DFT results

Task: estimate the GGA-PBEsol result for rhombohedral AlBNP (R3m) (+2% biaxial strain in the (0001) plane).
Answer: unit-cell edge length a 3.222 Å, c 15.80 Å, mass density 2.904 g cm⁻³, mean nearest-neighbour (NN) spacing 1.780 Å, smallest first-neighbour distance of nitrogen 1.590 Å and maximum first-shell N–neighbour separation r$_{max}$ 1.590 Å

Task: estimate the r²SCAN result for Pt2Mo-type VNi2 (Immm) (-0.5% biaxial strain in the (100) plane) (remark: doubtful: the average over energy may be far from the value at the Fermi level itself, and can even change the other way).
Answer: density of electronic states g(E) within roughly 0.2 eV on either side of the Fermi level 0.837 states/eV per atom

Q: What does PW91 give for trigonal GaInP$_{2}$ (P3m1)?
A: The calculated electronic band gap is 0.77 eV.
As measured, GaInP2 (alloy, F-43m) has a band gap of 1.9 eV (295 K).

Q: What does GGA-PBE give for quartz-type AlAsO$_{4}$ (+1.6% uniaxial strain along [0001], other dimensions held)?
A: The mean nearest-neighbour (NN) spacing is 1.726 Å, the smallest first-neighbour distance of arsenic is 1.715 Å and the maximum first-shell As–neighbour separation r$_{max}$ is 1.719 Å.